Computed values

DFT (r2SCAN) run on monoclinic ordered Sn0.2Ge0.8Se (space group #12), -1% uniaxial strain along [100] finished: cell volume per atom = 23.1 Å^3/atom
r²SCAN+D3(BJ)-ATM run on W2N3 (space group P63/mmc), +3.6% uniaxial strain along [0001] finished: computed band gap = 0.00 eV
HSE12 run on cubic MoBaSe3 (space group #221) finished: cell volume per atom = 25.0 Å^3/atom
TASK run on trigonal Mo4Al2Nb3 (space group #164), -3% uniaxial strain along [1-100] finished: DOS within ~0.2 eV of E_F = 0.537 states/eV per atom
DFT (LDA) run on orthorhombic B3AlN4 (space group #38) finished: cell volume per atom = 6.8 Å^3/atom
DFT (r2SCAN) run on orthorhombic Ir2Pd3RuSi3 (space group #38) finished: theoretical density = 11.65 g/cm^3, nearest-neighbor distance averaged over all atoms = 2.406 angstrom, lattice parameter along the a axis = 3.719 angstrom, cell parameter along the b axis = 10.94 angstrom, unit-cell edge length c = 6.228 angstrom, average Ir-site bond length (12 nearest neighbors) = 2.727 angstrom
OFR2 run on rhombohedral B4N2PSb (space group #160) finished: DOS within ~0.2 eV of E_F = 0.144 states/eV per atom
BEEF-vdW run on trigonal Cd5BeS4Te2 (space group #156) finished: softest optical mode frequency at q = 0 (negative if unstable) = 18.33 cm^-1
DFT (r2SCAN) run on trigonal ordered Pb2MgSe2.5Te0.5 (space group #164), -1.2% biaxial strain in the (11-20) plane finished: cell volume per atom = 27.1 Å^3/atom
DFT (r2SCAN) run on Ta2Co (space group I4/mcm) finished: C33 = 400.6 GPa, C44 = 82.62 GPa, ν_H = 0.345, aggregate compressional wave velocity V_P = 4.761 km/s, polycrystalline shear wave velocity = 2.317 km/s, elastic Debye temperature θ_D = 312.2 K
r²SCAN+D3(BJ) run on triclinic C8H5ClN4 (space group #2), at 4.5 GPa finished: cell volume per atom = 8.9 Å^3/atom [experiment: C8H5ClN4 (P-1) at ambient pressure: volume 11.48 Å³/atom (187 K, diffraction)]
DFT (r2SCAN) run on monoclinic Pb5Y4Ge (space group #12) finished: heat of formation = -0.56 eV atom⁻¹
DFT (r2SCAN) run on hexagonal ZnZr6Sb2 (space group #189), at 3 GPa finished: lattice parameter along the a axis = 7.648 angstrom, unit-cell edge length c = 3.808 angstrom, theoretical density = 7.372 g/cm^3, nearest-neighbor distance averaged over all atoms = 2.843 angstrom, minimum first-shell distance around Zr = 2.668 angstrom, longest Zr bond length in the first coordination shell = 3.300 angstrom
DFT-PBEsol run on tetragonal GaNi2Mg (space group #131) finished: DOS within ~0.4 eV of E_F = 0.533 states/eV per atom, ω_max(Γ) of the simulation cell = 353.2 cm^-1
DFT (r2SCAN) run on Pu2SOF2 (space group P-4m2), P-4m2 order with 33% unlike pairs finished: largest local magnetic moment (spin contribution) = 4.608 μB
hybrid DFT (HSE06) run on rhombohedral TiIn2NaCl6 (space group #148) finished: largest local magnetic moment (spin contribution) = 0.892 μB
DFT-PBEsol run on cubic WSnCu6Se8 (space group #216) finished: heat of formation = -0.28 eV atom⁻¹
DFT (r2SCAN) run on CsHgN3O6 (space group R3) finished: cell volume per atom = 15.5 Å^3/atom
PBEsol+DMFT run on tetragonal Al5Co4Mn (space group #123), on the lattice of MnCo4Ga5 finished: maximum long-time d-shell magnetic moment in the paramagnetic phase = 2.242 μB, largest equal-time local magnetic moment of any d shell = 2.754 μB
DFT (r2SCAN) run on ScIn2Te4 (space group Imma) finished: heat of formation = -0.73 eV atom⁻¹
DFT-PBEsol run on tetragonal CuPt5P (space group #123), -1.5% biaxial strain in the (001) plane finished: DOS within ~0.2 eV of E_F = 0.715 states/eV per atom, total energy per atom referenced to zero strain = 7.239 meV/atom, average of the two in-plane principal stresses (tension taken as positive) = -5.596 GPa
r²SCAN+D3(BJ) run on orthorhombic GaInS3 (space group #36), -1.2% biaxial strain in the (010) plane finished: orientationally averaged effective hole mass (harmonic average) = 0.821 m_0, total energy per atom referenced to zero strain = 2.965 meV/atom, average of the two in-plane principal stresses (tension taken as positive) = -1.757 GPa
PET-OMat-S (machine-learned potential) run on rhombohedral Ti2Hf5N3 (space group #166) finished: VRH shear modulus G = 85.80 GPa, modulus of elasticity (Hill average) = 216.2 GPa, C11 = 286.3 GPa, C12 = 98.16 GPa, C13 = 73.68 GPa, C33 = 287.2 GPa
DFT-PBEsol run on rhombohedral AlCu2Sr2 (space group #166), +2.4% biaxial strain in the (0001) plane, other dimensions held finished: computed band gap = 0.00 eV
LDA+U run on tetragonal GaCuMg2Se4 (space group #82), at 6 GPa finished: computed band gap = 1.56 eV
DFT-PBEsol run on W2MoCo2Ni7 (space group C2/m), -1.5% biaxial strain in the (010) plane finished: DOS within ~0.4 eV of E_F = 1.013 states/eV per atom, total energy per atom referenced to zero strain = 6.992 meV/atom, average of the two in-plane principal stresses (tension taken as positive) = -6.493 GPa
hybrid DFT (HSE06) run on trigonal Zn2PbSrO2S2 (space group #156), +1.2% uniaxial strain along [11-20] finished: threshold energy for strong absorption (10 per micrometer) = 4.018 eV, power reflection coefficient at 589 nm = 17.06 %, refractive index at 589 nm = 2.407, Im(ñ) at 589 nm = 0.000, refractive index at 193 nm = 2.337, Im(ñ) at 193 nm = 1.495
hybrid DFT (HSE06) run on tetragonal AlZnPd2Sr (space group #119) finished: DOS within ~0.2 eV of E_F = 0.355 states/eV per atom
DFT-PBEsol run on hexagonal GaMo4GeC2 (space group #187) finished: DOS within ~0.2 eV of E_F = 0.532 states/eV per atom
HSE06+D3 run on orthorhombic BNH5Br (space group #36), on the lattice of BNH5Cl finished: computed min. direct gap = 6.766 eV, median photon energy of the optical transitions = 11.08 eV
MS-B86bl run on hexagonal Co5NiGe3 (space group #193), at 6 GPa finished: DOS within ~0.4 eV of E_F = 0.759 states/eV per atom, spin polarization around the Fermi energy = -5.47 %, largest local magnetic moment (spin contribution) = 1.096 μB
DFT-PBEsol run on hexagonal InCuAg (space group #187) finished: cell volume per atom = 16.7 Å^3/atom